With SCAN, we obtain for MoW2Se6 in P-6m2, No. 187 (+1.5% isotropic strain within the (0001) plane) a reciprocal of the direction-averaged inverse hole effective mass of 0.895 m_0.
With CHGNet 0.3.0 (machine-learned potential), we obtain for HfBaSb2O8 in P-3m1, No. 164 a polycrystalline shear modulus in the Voigt-Reuss-Hill approximation of 6.62 GPa, an E_VRH of 19.01 GPa, an elastic tensor component C11 of 68.90 GPa, an elastic tensor component C12 of 57.21 GPa, an elastic tensor component C13 of 29.01 GPa and an elastic tensor component C33 of 73.55 GPa.
With GGA-PBEsol, we obtain for AgW2Ta in Fm-3m, No. 225 (remark: doubtful) a ⟨vF⟩ of 2.399 10⁵ m/s.
Calculations on Be2Hg3Se4Te in R3m, No. 160 with GGA-PBEsol yield a computed band gap Eg of 0.00 eV.
Calculations on Na6Rb3SbAs2O12 in I222, No. 23 with GGA-PBEsol yield a volume of 16.2 Å³ per atom.
Calculations on ilmenite-type MgGeO3 in R-3 with HSE06 hybrid DFT yield a computed lowest direct bandgap of 6.158 eV and a reciprocal of the direction-averaged inverse hole effective mass of 1.690 m_0. In experiments on MgGeO3 (Pbca), the optical gap is 5.68 eV (polycrystal, 295 K, diffuse reflectance).
With r2SCAN50, we obtain for tungstia (WO3) in P6322, No. 182 (in the TeO3 lattice) an energy at which optical absorption first reaches 10 per micrometre of 6.176 eV, a reflectance (589 nm) of 15.87 %, an optical constant n at 589 nm of 2.324, an extinction coefficient at 589 nm of 0.000, an optical constant n at 193 nm of 3.749 and an extinction coefficient at 193 nm of 0.697. In experiments on unstrained WO3 (P21/c), the refractive index is 2.3.
With MACE-MPA-0+D3(BJ) (machine-learned potential), we obtain for ordered Cs0.5K0.5IO3 in Pm, No. 6 (+1.5% isotropic strain within the (001) plane) an E_strain of 1.550 meV/atom and a mean in-plane stress (negative in compression) of 0.825 GPa.
Calculations on AuEuTeF in P4/nmm, No. 129 with HSE06 hybrid DFT yield a maximum local spin moment of 6.885 μ_B.
Calculations on PtCo8 in I4/mmm, No. 139 with r2SCAN meta-GGA yield an elastic tensor component C13 of 166.2 GPa, an elastic tensor component C33 of 286.2 GPa, an elastic tensor component C44 of 147.7 GPa, a maximum local spin moment of 1.981 μ_B, a Poisson's ratio νH in the Hill approximation of 0.284 and an isotropic aggregate VP of 5.600 km/s.
With GGA-PBEsol, we obtain for ordered Sb2Se0.5Te2.5 in Imm2, No. 44 (at a pressure of 4.5 GPa) (remark: doubtful: it relaxed to a cell whose proportions differ from the given one's by over 8%) a volume of 27.4 Å³ per atom.
With AM05, we obtain for Ti2PdAg in Fm-3m a net spin moment of 0.00 μB/atom.
Calculations on FeIr6Cu in P4/mmm with DFT-LDA (remark: doubtful) yield an elastic tensor component C44 of 208.6 GPa, a Poisson's ratio νH in the Hill approximation of 0.282, an isotropic aggregate VP of 5.492 km/s, an aggregate shear-wave velocity VS of 3.026 km/s and a Debye temperature from elastic constants of 425.9 K.
Calculations on molybdenum (Mo) (-0.75% isotropic strain within the (111) plane) with r2SCAN-L yield a density of states within about 0.2 eV of the Fermi energy of 0.616 states/eV per atom, a ⟨vF⟩ of 7.884 10⁵ m/s, an E_strain of 2.514 meV/atom and a mean in-plane stress (negative in compression) of -3.285 GPa.
Calculations on WNb2TaC4 in R-3m, No. 166 (R-3m-ordered, unlike-pair fraction 20%) with r2SCAN meta-GGA yield a density of states within about 0.4 eV of the Fermi energy of 0.363 states/eV per atom and a configurational energy relative to the ordered R3m structure containing 20% unlike pairs of 2.434 meV/atom.
With GGA-PBEsol, we obtain for Ga5RhU in P4/mmm, No. 123 (uniaxial strain ε = +1.6% along [100]) (remark: without LO-TO splitting) a highest Γ-point phonon frequency of 257 cm-1.